First-principles data

Tm3Ni6Al2 [Im-3m]
functional: PBE
lattice constant a: 8.830 Å
measured: a = 8.86 Å (Ce3Ni6Si2 type)

AuSbPCl [P3m1]
functional: PBE+D3(BJ)
lattice constant a: 3.580 Å
lattice constant c: 17.25 Å
density: 6.682 g/cm³
mean distance to the nearest neighbour: 2.461 Å

LaCo4B [P6/mmm]
functional: PBE
lattice constant a: 5.137 Å
lattice constant c: 6.815 Å
measured: a = 5.172 Å (CeCo4B type, 298 K)

HfSnS2Se2 [P3m1], +1.5% biaxial strain in the (0001) plane
functional: PBE+D3(BJ)
lattice constant a: 3.762 Å
lattice constant c: 11.79 Å
density: 5.970 g/cm³
mean distance to the nearest neighbour: 2.624 Å
shortest distance from S to its first shell of neighbours: 2.557 Å
longest distance from S to its first shell of neighbours: 2.614 Å

GeSi2 [P-3m1]
functional: PBEsol
lattice constant a: 3.892 Å
lattice constant c: 9.531 Å
density: 3.421 g/cm³
mean distance to the nearest neighbour: 2.368 Å

MoReS2Se2 [Pm], +2.4% biaxial strain in the (001) plane
functional: PBE+D3(BJ)
lattice constant a: 5.753 Å
lattice constant b: 3.222 Å
lattice constant c: 12.38 Å
density: 7.296 g/cm³
mean distance to the nearest neighbour: 2.444 Å
shortest distance from Se to its first shell of neighbours: 2.492 Å

CdCo2O3 [P2_1/m]
functional: PBE+U
lattice constant a: 3.489 Å
lattice constant b: 10.32 Å
lattice constant c: 5.087 Å
β of the conventional cell: 90.10 °

LiIr [P-6m2]
functional: PBEsol
lattice constant a: 2.639 Å
lattice constant c: 4.364 Å
density: 12.57 g/cm³
mean distance to the nearest neighbour: 2.639 Å
shortest distance from Ir to its first shell of neighbours: 2.639 Å
longest distance from Ir to its first shell of neighbours: 2.661 Å
measured: a = 2.649, c = 4.397 Å (diffraction)